compound  space group  case  functional  bulk modulus [GPa]  measured
cubic RbB₆H  Pm3̄m, #221  -  r2SCAN meta-GGA  128  -
VCrPtGa  F-43m  -  r2SCAN meta-GGA  128  -
hexagonal VRuP  P6̄2m, #189  -  r2SCAN meta-GGA  223  -
rhombohedral AcCuO₂  R3̄m, #166  -  r2SCAN+rVV10  101  -
tetragonal TiVNiAl₇  I4/mmm, #139  non-spin-polarized  r2SCAN meta-GGA  129  -
EuLuSb  I4/mmm  -  r2SCAN meta-GGA  48  -
AgBiF4  P4/mmm  -  r2SCAN meta-GGA  81  -
tetragonal CdZnTe₂  I4̄2d, #122  -  r2SCAN meta-GGA  45  -
orthorhombic La₂RhIr  Amm2, #38  -  r2SCAN meta-GGA  87  -
YAcF6  P21/m  -  r2SCAN+rVV10  105  -
filled skutterudite UFe₄P₁₂  -  -  r2SCAN meta-GGA  171  -
orthorhombic Zr₃TaNi₂  Fmm2, #42  -  DFT (PBE)  141  -
Al2SiO5  P21/m  -  r2SCAN meta-GGA  133  Al2SiO5 (sillimanite, Pnma): bulk modulus 170.8 GPa (298 K, adiabatic, Voigt-Reuss-Hill average)
rhombohedral PbZrO₃  R3c, #161  -  r2SCAN meta-GGA  82  PbZrO3 (orthorhombic perovskite, Pbam): bulk modulus 154 GPa
HfPt3  P63/mmc  -  DFT (PBE)  229  -
PrThSbTe  F-43m  -  r2SCAN+rVV10  77  -
tetragonal TlAlSi₂S₆  I4/mcm, #140  -  r2SCAN+rVV10  22  -
tetragonal LaIrPtSi₂  P4/nmm, #129  -  r2SCAN meta-GGA  166  -
orthorhombic PtZnPb  Pnma, #62  -  r2SCAN meta-GGA  98  -
tetragonal Mg₃UN₄  I4/mmm, #139  -  r2SCAN meta-GGA  163  -
TiRuP  P-62m  -  r2SCAN meta-GGA  236  -
tetragonal Zr₃Mn₂  I4/mmm, #139  -  r2SCAN meta-GGA  86  -
cubic YCu  Pm3̄m, #221  -  r2SCAN meta-GGA  75  bulk modulus 70.5 GPa (single crystal, from single-crystal elastic constants)
monoclinic TlHgSbTe₃  Cc, #9  -  r2SCAN+rVV10  21  -
tetragonal LuPt₂Cd  I4/mmm, #139  -  r2SCAN meta-GGA  149  -
NiZnSi  F-43m  -  r2SCAN meta-GGA  142  -
orthorhombic TmAu₃  Pmma, #51  -  DFT (PBE)  111  -
Heusler Cu₂TiAl  -  -  DFT (PBE)  136  -
Cs2HfAl2As4  P42/mcm  -  r2SCAN+rVV10  33  -
orthorhombic CsNaBiSb  P2₁2₁2₁, #19  -  r2SCAN+rVV10  14  -
hexagonal EuGaSn  P6₃/mmc, #194  -  r2SCAN meta-GGA  46  -
OsIrB2  P-6m2  -  r2SCAN meta-GGA  351  -